First-principles data

- ScTiOs₂ (space group No. 225): GGA-PBEsol shear modulus 100 GPa, Young's modulus 261 GPa
- Ac₂Sn₂O₇ (space group No. 227), carriers: holes: HSE06 with spin-orbit coupling where it matters, at 300 K HSE06 hole DOS mass 1.11 m_0
- MgTi4N5 (space group I4/m), spin-orbit: if heavy: r2SCAN with the coupling to phonons electronic heat capacity coefficient calculated with r2SCAN, after any correction for spin-orbit interaction 8.81 mJ/(mol K²)
- Sr₂MnO₄ (space group No. 139): r2SCAN+U, with PBEsol+U's ε∞ maximum phonon frequency ω_max at Γ (with NAC) 687 cm⁻¹, static birefringence 1.37
- Ga₈Sn₃Te₁₇ (space group No. 6): HSE calculated energy gap 0.64 eV
- MgAl₃SiAs₅ (space group No. 20): r²SCAN calculated direct band gap 1.87 eV
- Pt₂VO₆ (space group No. 10): r2SCAN+U shear modulus 69 GPa, Young's modulus 184 GPa
- Hf5Al3N (space group P63/mcm), (21-30) surface: r²SCAN surface energy γ 2.16 J m⁻²
- C (space group Fd-3m), no spin: r²SCAN V/N 5.6 A^3/atom [experiment: C (Fd-3m): volume = 5.67 Å³/atom (303 K, diffraction)]
- hcp Hf (space group P63/mmc): r²SCAN volumetric mass density 13.32 g/cm³, energy relative to the most stable decomposition products 0 meV/atom, E_coh per atom 6.43 eV/atom, N(E_F) 0.62 per eV per atom [experiment: density = 13.31 g/cm³ (hcp), cohesive energy = 619.2 kJ/mol, or 6.418 eV per atom (enthalpy of atomisation)]
- MgBeS₂ (space group No. 122), (110) surface plane: r²SCAN surface energy γ 0.64 J m⁻²
- MgCu₂Ge (space group No. 62): r²SCAN formation enthalpy -0.09 eV/atom
- MgVO₂ (space group No. 166), temperature: 300, grain: 20: r2SCAN+U (remark: without scattering by spins) phonon thermal conductivity κ_ph in the direction where it is highest, from the Boltzmann equation with r2SCAN+U at 300 K 40.47 W/(m K), κ_l,avg (300 K, isotopically pure, BTE, r²SCAN+U) 39.14 W/(m K), lattice thermal conductivity along the a axis at 300 K from the Boltzmann transport equation with r2SCAN+U 40.47 W/(m K), b-axis κ_L at 300 K from the phonon BTE with r2SCAN+U 40.47 W/(m K), phonon thermal conductivity in the c direction at 300 K from the BTE with r2SCAN+U force constants 30.72 W/(m K)
- Sc₂In₈O₁₁ (space group No. 87), temperature: 300: Boltzmann equation in PET-MAD, on a structure that the potential relaxed and DFT didn't mean LTC at 300 K (phonon Boltzmann equation, machine-learned force field) 6.97 W/(m K), lattice contribution to the thermal conductivity at 300 K, maximum over all directions (Boltzmann transport, machine-learnt potential) 8.54 W/(m K), κ_L along the lowest-κ direction at 300 K (MLIP, BTE) 3.82 W/(m K), max/min LTC anisotropy at 300 K (MLIP-BTE) 2.24, mean phonon thermal conductivity κ_ph at 300 K for isotopically pure material (Boltzmann transport, machine-learned force field) 6.97 W/(m K), phonon ⟨Γ/ω⟩ at 300 K (MLIP, BTE) 2.98 %
- CdAlSbSe (space group No. 160): r2SCAN+rVV10 formation enthalpy -0.51 eV/atom
- CsMnO₂ (space group No. 63), temperature: 300: Boltzmann equation in PET-OMat, on a structure that the potential relaxed and DFT didn't phonon ⟨Γ/ω⟩ at 300 K (MLIP, BTE) 9.00 %
- Tl₂Ca₂O₅ (space group No. 36), temperature: 300: HSE HSE06 κ_ph(300 K) along the crystallographic c axis from the Peierls–Boltzmann equation 2.02 W/(m K)
- Pb₂ZrO₆ (space group No. 58): HSE V/N 13.5 A^3/atom
- HgAlSi5As3 (space group P1), temperature: 300: self-consistent phonons (a learned potential corrected by r2SCAN+rVV10, on DFT's structure as the potential relaxed it when warm) lowest static phonon frequency in the supercell at 300 K (SCPH, r2SCAN-corrected potential) 37 cm⁻¹, static ω of the softest cell-doubling phonon (T = 300 K, SCPH, r²SCAN-corrected ML potential) 40 cm⁻¹, lowest static optical phonon frequency at Γ (SCPH, r²SCAN-corrected potential, 300 K) 62 cm⁻¹, lowest optical phonon frequency at q = 0 in the static limit, if the mode is polar, at 300 K from SCPH with a machine-learned potential corrected to r2SCAN 62 cm⁻¹, anharmonicity measure σ at 300 K from SCPH with an r2SCAN+rVV10-corrected potential 0.19, SCPH atomic volume at 300 K using an r2SCAN-corrected potential 22.11 A^3/atom
- AgAuIn2Te2Se2 (space group C2): r2SCAN+rVV10 volumetric mass density 6.52 g/cm³, energy relative to the most stable decomposition products 74 meV/atom, E_coh per atom 3.17 eV/atom, N(E_F) 0.00 per eV per atom
- Ga₃Rh₅O₁₂ (space group No. 146): r²SCAN E_coh per atom 4.80 eV/atom
- HgZn₅Si₆As₁₂ (space group No. 82): r2SCANh, of the electrons alone, at long wavelengths real part of the refractive index 3.274, birefringence 0.009
- Ca₄RhH₁₂ (space group No. 229): r²SCAN calculated energy gap 0.00 eV
- LaAsSe (space group No. 62): HSE calculated energy gap 0.00 eV